First-principles data

Experimentally, YTiO3 (Pnma) has a volume of 11.47 Å³/atom (127 K, diffraction). We ran HSEsol on YTiO₃ (#161) and found that its volume is 11.6 Å³/atom.

When HfTi₃Se₈ (#164) is calculated with optPBE-vdW, the volume is 23.8 Å³/atom.

We ran DFT-r2SCAN on Cs3RbPb4Br12 (Im-3m) and found that its volume is 41.7 Å³/atom.

When Ga₄TeSeS₂ (#8) is calculated with rev-vdW-DF2, the volume is 24.7 Å³/atom.